First-principles data

When Tl2CdGeTe4(321) in I-42m is calculated with r2SCAN+rVV10, the E_surf is 0.38 J/m^2. We ran DFT-r2SCAN on Sc2InN in P63/mmc and found that its lowest formation energy of an AB + BA antisite defect pair is 3.64 eV. We ran r2SCAN+rVV10 on LaCoGe3 in I4mm and found that its ΔHf is -0.60 eV atom⁻¹. When Sc5Ga3(103) in I4/mcm is calculated with r2SCAN+rVV10, the E_surf is 1.61 J/m^2. When Lu5NiPb3 in P63/mcm is calculated with r2SCAN+rVV10, the mean atomic volume is 24.6 A^3/atom. We ran DFT-HSE06 on CsNdS2 in P63/mmc (remark: 4f levels left out) and found that its calculated Eg^dir is 3.50 eV and its calculated band gap with SOC is 3.02 eV. When Mn3Ni2RhP3 in Amm2 is calculated with DFT-r2SCAN, the net spin moment is 0.00 μB/atom. We ran DFT-r2SCAN on Ca2Ir2Cu in C2/c and found that its volumetric mass density is 8.77 g/cm³, its signed distance to the hull of all other phases (positive above) is 77 meV atom⁻¹, its E_coh is 4.79 eV atom⁻¹ and its total DOS at the Fermi energy is 0.46 per eV per atom. We ran r2SCAN+rVV10 on Ba2MnTe3 in Pnma and found that its volumetric mass density is 5.43 g/cm³, its signed distance to the hull of all other phases (positive above) is -19 meV atom⁻¹ and its E_coh is 4.19 eV atom⁻¹. When the (11-20) surface of MgCdPo2 in R3m is calculated with DFT-r2SCAN, the r²SCAN adsorption energy E_ads of molecularly adsorbed CH4 is -0.11 eV. We ran DFT-r2SCAN on ScNi4In in F-43m and found that its ΔHf is -0.40 eV atom⁻¹. We ran DD-r2SCANH with spin-orbit coupling on Zr2ON2 in C2/m and found that its calculated band gap Eg is 3.05 eV. We ran DFT-r2SCAN on the (11-2) surface of YAsO3 in P21/m and found that its E_surf is 0.50 J/m^2. We ran DFT-r2SCAN on CsAgCO3 in Ibca and found that its mean atomic volume is 17.6 A^3/atom. When FeAlTeO6 in P-31c is calculated with DFT-HSE06, the calculated band gap Eg is 3.51 eV. When Hf3Te4 in C2/m is calculated with DFT-r2SCAN, the volumetric mass density is 9.28 g/cm³, the signed distance to the hull of all other phases (positive above) is 36 meV atom⁻¹, the E_coh is 4.88 eV atom⁻¹ and the total DOS at the Fermi energy is 0.41 per eV per atom. When Ta3SiTe6 in Pnma is calculated with r2SCAN+rVV10, the ΔHf is -0.45 eV atom⁻¹. We ran DFT-r2SCAN on TlLaP2Se6 in P21/c and found that its modulus of elasticity in shear is 11 GPa and its E is 29 GPa. We ran DFT-r2SCAN on Mg16HfSn7Ge8P32(211) in I-4 (remark: may be polar) and found that its E_surf is 0.90 J/m^2. We ran derived from a search for surface states (r2SCAN+rVV10) on AgCu3Ga4Te8 in P1 (remark: may differ on a face or cut of like energy) and found that its fraction of the bulk semilocal band gap retained at the surface is 100 %. When Bi7Cu16MnO32 in C2 is calculated with r2SCAN+U, the volumetric mass density is 7.90 g/cm³ and the signed distance to the hull of all other phases (positive above) is 54 meV atom⁻¹. We ran DFT-r2SCAN on MgPt2 in I41/amd and found that its net spin moment is 0.00 μB/atom. We ran DFT-HSE06 on BaSr2PbF8 in I4/mmm and found that its calculated Eg^dir is 6.97 eV and its calculated band gap with SOC is 6.20 eV. We ran DFT-r2SCAN on PtSnTe(010) in Pca21 and found that its work function Φ is 5.00 eV. When ThCu4Zn2(112) in I4/mmm is calculated with DFT-r2SCAN, the work function Φ is 3.74 eV. When BaSm2Te4 in Pnma is calculated with r2SCAN+rVV10 (remark: 4f moments left out), the net spin moment is 0.00 μB/atom. We ran DFT-r2SCAN on Ho5Ni2Bi in I4/mcm and found that its ΔHf is -0.52 eV atom⁻¹. We ran DFT-r2SCAN on CaNi4Ga8 in I4/mmm and found that its calculated band gap Eg is 0.00 eV. We ran DFT-r2SCAN on Cr3AlC2 in P63/mmc and found that its net spin moment is 0.39 μB/atom. When Ti5Bi in Cmmm is calculated with r2SCAN+rVV10, the net spin moment is 0.00 μB/atom. We ran r2SCAN+rVV10 on Re2Rh in Cmcm and found that its ΔHf is -0.16 eV atom⁻¹. When WC-type niobium(III) nitride is calculated with r2SCAN+rVV10, the mean atomic volume is 10.8 A^3/atom. As measured, NbN (P-6m2) has a volume of 10.44 Å³/atom (diffraction).